Q: What does DFT-HSE06 give for Si3GeSn2 (I-4m2) (+2% biaxial strain in the (001) plane)?
A: The theoretical electronic band gap is 0.6 eV.

Q: What does WC give for chalcopyrite AgAlS2?
A: The theoretical electronic band gap is 1.8 eV.
In experiments on it, the band gap is 3.13 eV (single crystal, room-temperature gap).